crystal & space group & case & theory & remark & result & experiment \\
\hline
CuCrS$_{2}$(11$\bar{2}$0) & R3m & thickness t = 3.5 Å & SCAN & - & work function 5.0 eV & - \\
fcc Ir & Fm-3m & (111) surface, 8.9 Å film & DFT-LDA & - & computed band gap 0.0 eV & bulk Ir (fcc, Fm-3m): band gap 0 eV (a metal, no gap) \\
As$_{2}$Sb$_{2}$S$_{3}$Te$_{3}$(010) & C2/m & thickness t = 4.0 Å & GGA-PBE & - & mean distance to the nearest neighbour 2.469 Å; distance between the film's outermost nuclei 4.133 Å; shortest distance between two atoms 2.343 Å & - \\
Co$_{3}$NiSi$_{8}$ & Pm$\bar{3}$m & Cu$_\text{Ni}$, on 1 of 4 sublattice sites & r2SCAN meta-GGA & - & lattice constant a 5.330 Å; mean distance from the doped site to its 8 nearest neighbours 2.373 Å; change in volume per atom 0.426 % & - \\
NbAs$_{2}$(100) & C2/m & thickness t = 16.4 Å & HSEsol & - & computed band gap 0.0 eV & bulk NbAs2 (C2/m): band gap 0 eV (a metal, no gap) \\
Ta3HfMn2Sb2 & Pm & - & r2SCAN meta-GGA & - & density of states within about 0.4 eV of the Fermi level 0.652 states/eV per atom; spin polarisation near the Fermi level -1.27 %; largest spin moment on one atom 3.002 μB & - \\
Al$_{4}$P$_{2}$AsSb & Pmm2 & - & BLYP & - & computed band gap 0.9 eV & - \\
CuSnO$_{2}$ & P4mm & - & PBE+D3(BJ) & - & density of states within about 0.2 eV of the Fermi level 0.380 states/eV per atom; mean Fermi velocity 3.594 10⁵ m/s & - \\
ZrHfO$_{4}$(001) & P2/c & thickness t = 10.6 Å & HSE06@PBE & - & computed smallest direct gap 5.315 eV & - \\
Al$_{2}$AsP & P$\bar{4}$m2 & - & GGA-PBE & doubtful & static dielectric constant 11 & - \\
NiZnGa$_{4}$(100) & C2/m & thickness t = 6.7 Å & DFT-LDA & - & computed band gap 0.0 eV & - \\
PdInSn & P3m1 & neutral Sn$_\text{In}$, periodic cell with 27 atoms & r2SCAN meta-GGA & - & density of states within about 0.4 eV of the Fermi level 0.363 states/eV per atom & - \\